Calculated properties

We ran GGA-PBE on rhombohedral InGaNAs (R3m) (+2% [0001] uniaxial strain) and found that its lattice constant a is 3.796 Å, its lattice constant c is 19.14 Å, its density is 5.703 g/cm³, its mean distance to the nearest neighbour is 2.166 Å, its shortest distance from Ga to its first shell of neighbours is 1.975 Å and its longest distance from Ga to its first shell of neighbours is 1.975 Å.
When orthorhombic W2MoO9 (Cmmm) is calculated with GGA-PBEsol, the lattice constant a is 7.403 Å, the lattice constant b is 12.79 Å, the lattice constant c is 3.802 Å, the density is 5.608 g/cm³, the mean distance to the nearest neighbour is 1.900 Å and the shortest distance from W to its first shell of neighbours is 1.901 Å.
When orthorhombic Ba2SrTi3O9 (Cmmm) (ε_biax = +3% in the (001) plane) is calculated with GGA-PBEsol, the lattice constant a is 5.759 Å, the lattice constant b is 17.25 Å, the lattice constant c is 3.877 Å, the density is 5.602 g/cm³, the mean distance to the nearest neighbour is 2.147 Å and the shortest distance from O to its first shell of neighbours is 1.939 Å.
When orthorhombic TiNbSi4 (F222) (-0.8% [100] uniaxial strain) is calculated with GGA-PBEsol, the lattice constant a is 4.739 Å, the lattice constant b is 8.249 Å, the lattice constant c is 8.600 Å, the density is 5.001 g/cm³, the mean distance to the nearest neighbour is 2.534 Å and the shortest distance from Si to its first shell of neighbours is 2.517 Å.
When monoclinic Hf2Ti2VSi3 (Pm) (ε_biax = -1.5% in the (010) plane) is calculated with GGA-PBE, the lattice constant a is 5.132 Å, the lattice constant b is 3.765 Å, the lattice constant c is 6.759 Å, the density is 7.478 g/cm³, the mean distance to the nearest neighbour is 2.545 Å and the shortest distance from Hf to its first shell of neighbours is 2.645 Å.
When trigonal Se (P3221) is calculated with PBE+D3(BJ), the lattice constant a is 4.040 Å, the lattice constant c is 5.145 Å, the density is 5.411 g/cm³, the mean distance to the nearest neighbour is 2.448 Å, the shortest distance from Se to its first shell of neighbours is 2.448 Å and the longest distance from Se to its first shell of neighbours is 2.448 Å. In the lab, it shows a = 4.366, c = 4.954 Å (hexagonal A8) and a density of 4.8 g/cm³ (hexagonal-rhombohedral, gray).
When orthorhombic Ag3Cu3SnSb (Pmm2) (external pressure of 4 GPa) is calculated with GGA-PBEsol, the lattice constant a is 4.427 Å, the lattice constant b is 5.729 Å, the lattice constant c is 4.996 Å, the density is 9.889 g/cm³, the mean distance to the nearest neighbour is 2.743 Å and the shortest distance from Ag to its first shell of neighbours is 2.724 Å.
When monoclinic SnGeSb4Te8 (P2/m) is calculated with r²SCAN, the lattice constant a is 7.458 Å, the lattice constant b is 4.387 Å, the lattice constant c is 13.41 Å, the density is 6.557 g/cm³, the mean distance to the nearest neighbour is 2.950 Å and the β of the conventional cell is 101.3 °.
We ran GGA-PBE on rhombohedral La2NiZnS6 (R-3) (ε_biax = +1% in the (0001) plane) and found that its lattice constant a is 6.987 Å, its lattice constant c is 14.31 Å, its density is 4.893 g/cm³, its mean distance to the nearest neighbour is 2.460 Å, its shortest distance from Ni to its first shell of neighbours is 2.331 Å and its longest distance from Ni to its first shell of neighbours is 2.331 Å.
We ran GGA-PBEsol on monoclinic BST50 (Cm) (ε_biax = -1.6% in the (010) plane) and found that its lattice constant a is 5.504 Å, its lattice constant b is 5.633 Å, its lattice constant c is 7.765 Å, its density is 5.748 g/cm³, its mean distance to the nearest neighbour is 2.068 Å and its shortest distance from Ba to its first shell of neighbours is 2.714 Å.
We ran GGA-PBE on tetragonal Mg2Ni5B2Ge (P4/mbm) and found that its lattice constant a is 8.711 Å and its lattice constant c is 2.943 Å.
When Hf2Ti3N5 (C2/m) (+2% biaxial strain in the (001) plane) is calculated with r²SCAN, the lattice constant a is 9.956 Å, the lattice constant b is 4.461 Å, the lattice constant c is 6.923 Å, the density is 8.844 g/cm³, the mean distance to the nearest neighbour is 2.147 Å and the shortest distance from N to its first shell of neighbours is 2.124 Å.
When rhombohedral In3GaAl4O12 (R3) (external pressure of 10 GPa) is calculated with GGA-PBEsol, the lattice constant a is 5.020 Å, the lattice constant c is 26.07 Å, the density is 6.251 g/cm³, the mean distance to the nearest neighbour is 1.895 Å, the shortest distance from O to its first shell of neighbours is 1.845 Å and the longest distance from O to its first shell of neighbours is 2.257 Å.
We ran GGA-PBEsol on cubic cesium antimonide and found that its lattice constant a is 9.044 Å, its density is 4.673 g/cm³, its mean distance to the nearest neighbour is 3.916 Å, its shortest distance from Cs to its first shell of neighbours is 3.916 Å and its longest distance from Cs to its first shell of neighbours is 3.916 Å. In the lab, Cs3Sb (Fm-3m) shows a = 9.128 Å (powder) and a density of 4.4 g/cm³ (cubic).
We ran PBE+U on monoclinic AgFeS2O8 (C2/m) and found that its lattice constant a is 8.336 Å, its lattice constant b is 5.245 Å, its lattice constant c is 7.713 Å and its β of the conventional cell is 94.70 °.
We ran GGA-PBEsol on hexagonal ordered Si0.5Ge0.5 (P6_3/mmc) and found that its lattice constant a is 3.925 Å, its lattice constant c is 12.83 Å, its density is 3.906 g/cm³, its mean distance to the nearest neighbour is 2.373 Å, its shortest distance from Ge to its first shell of neighbours is 2.403 Å and its longest distance from Ge to its first shell of neighbours is 2.475 Å.